Compound	Space group	System	measured	Functional	Average volume per atom [A^3/atom]
ordered Mg0.5Zn0.5S0.75Se0.25	P3m1, #156	-	-	PET-OMat-S (machine-learned potential)	22.5
HfSiC2	P3m1, #156	-	-	PBE	13.3
Ta2Nb3MoC6	P3m1	-3% biaxial strain in the (11-20) plane	-	PBEsol	10.4
NaLaZr2O6	Fm-3m	-	-	PBE	14.2
2H-WSSe	-	-	-	LDA	18.3
IrCu2In	R3m	at 2.5 GPa	-	r2SCAN	14.2
ordered W0.5Mo0.5SSe	P3m1, #156	biaxial ε∥ = +1%, (0001) plane	-	CHGNet 0.3.0+D3(BJ) (machine-learned potential)	18.9
Hf3S5Se	P3m1, #156	-	-	PBE+D3(BJ)	22.0
Ag2InN2I	I-4m2, #119	biaxial ε∥ = +1.5%, (001) plane	-	vdW-DF-C09	17.9
CdZnGeO4	Imma, #74	biaxial ε∥ = +1%, (010) plane	-	PBEsol	11.7
c-BAs	-	-	volume = 13.63 Å³/atom (diffraction)	r2SCAN	13.7
lautite (CuAsS)	Pnma	+1% biaxial strain in the (001) plane	unstrained CuAsS (Pnma): volume = 19.37 Å³/atom (diffraction)	PET-OMAD-S (machine-learned potential)	19.0
ordered In0.5Al0.5BN2	P3m1, #156	-	-	PBEsol	9.2
Cu2HfGeO6	R3, #146	at p = 4 GPa	-	PBEsol	10.1
ZrO2	P42/nmc	-	volume = 11.13 Å³/atom (diffraction)	r²SCAN+SOC	11.3
InB4As5	R3m, #160	-	-	rev-vdW-DF2	16.8
ordered W0.75Mo0.25O3	I4mm, #107	biaxial ε∥ = +0.5%, (001) plane	-	PBEsol	14.0
GaBNP	P-6m2, #187	biaxial ε∥ = -2.4%, (0001) plane	-	PBE+D4	13.9
AgNiCu2Al4	Pmmm, #47	-	-	r2SCAN	13.4
TiMoN2	Pmm2	+2% biaxial strain in the (100) plane	-	PET-OMat-S (machine-learned potential)	10.2
Ge3Si3N8	Pm	-	-	WC	11.6
HfTi6N7	I4/mmm, #139	-	-	r2SCAN	9.9
Dy2FeGe3	P63/mmc, #194	-	-	PBE	19.7
ScInGa2O6	R3	-0.75% biaxial strain in the (0001) plane	-	r2SCAN	10.8